Compound  Symmetry  Method  Remark  Bulk modulus [GPa]  expt.
orthorhombic Nb4MoSi  Cmmm  HSE06  -  202  -
orthorhombic PtPdCo2Ni2  Imm2  EAM (force field)  -  203  -
tetragonal LaScP  I4/mmm  PBEsol  -  75  -
trigonal In3Al3P2Sb4  P3m1  PBEsol  -  54  -
orthorhombic NbRuIrCo  Pmmm  HSE06  -  306  -
cubic BeRu3Ti4  Im-3m  PBEsol  -  207  -
orthorhombic SrO3  Aea2  PBEsol  -  64  -
tetragonal Rh4NiRuAl6  I4/mmm  PBEsol  -  207  -
cubic FeGaSn  F-43m  HSE06  not the ground state; doubtful  110  -
TlCoF6  R-3  PBEsol  -  24  -
monoclinic Y6In2GaP3  C2/m  r2SCAN  -  66  -
orthorhombic Hg3S2Se  Pmn2_1  Stillinger-Weber (force field)  -  62  -
zinc-blende GaSb  F-43m  PBEsol  -  52  bulk modulus 57 GPa
Mo2PdSi3  Amm2  SevenNet-l3i5 (machine-learned potential)  doubtful: the cell is unstable against strain in DFT  179  -
trigonal RuPt3Ni2  P3m1  PBEsol  -  267  -
rhombohedral SrCaNH  R3m  PET-OMAD-S (machine-learned potential)  -  48  -